Calculated properties

[r²SCAN+rVV10] PtIrTe3 [R-3m]: atomic volume = 23.7 Å3/atom
[rev-vdW-DF2] CrZrTe4 [P2/m]: atomic volume = 27.7 Å3/atom
[r²SCAN+rVV10] cryolite-type Na3CuF6 [P21/c]: atomic volume = 11.7 Å3/atom
[r²SCAN] Hf3CSb [Cmcm]: atomic volume = 18.0 Å3/atom
[HSE06+D3] InSb3Se6 [P21/m]: atomic volume = 25.6 Å3/atom
[BEEF-vdW] CaGdO2 [R-3m]: atomic volume = 14.7 Å3/atom
[PBE0] Ga15CrSi16O48 [Cm]: atomic volume = 11.4 Å3/atom
[HSE06] BaGa2As2 [P21/c]: atomic volume = 26.0 Å3/atom; vs lab value: volume = 25.62 Å³/atom (200 K, diffraction)
[revTPSS] Y8OsSi7O28 [Cm]: atomic volume = 13.4 Å3/atom
[HSE06] Zn4V2O9 [P21]: atomic volume = 12.2 Å3/atom; vs lab value: volume = 12.17 Å³/atom (diffraction)
[r²SCAN] Ta2ReB2 [P4/mbm]: atomic volume = 11.9 Å3/atom
[r²SCAN] ZrTiAl [P63/mmc]: atomic volume = 18.9 Å3/atom
[r²SCAN+D4] Ti3Se2S4 [P3m1]: atomic volume = 20.4 Å3/atom
[r²SCAN] CaAgBi [P63mc]: atomic volume = 26.6 Å3/atom
[r²SCAN] AgAl31O48 [R3]: atomic volume = 8.6 Å3/atom
[r²SCAN] Mg3Pt4Al [P4/mmm]: atomic volume = 15.2 Å3/atom
[r²SCAN+rVV10] Mg3Se2S [Cc]: atomic volume = 24.8 Å3/atom
[r²SCAN] Fe2VSe3 [P21/m]: atomic volume = 21.4 Å3/atom
[r²SCAN] PdAl6 [Cmcm]: atomic volume = 16.0 Å3/atom
[rev-vdW-DF2] La3Zn11 [Immm]: atomic volume = 19.2 Å3/atom
[r²SCAN] Sr5Bi2O2 [P4/mmm]: atomic volume = 28.9 Å3/atom
[r²SCAN] NiIr2 [Immm]: atomic volume = 13.0 Å3/atom
[r²SCAN+rVV10] Ga2AlN3 [Imm2]: atomic volume = 11.0 Å3/atom
[r²SCAN] MgNi3C [Pm-3m]: atomic volume = 10.8 Å3/atom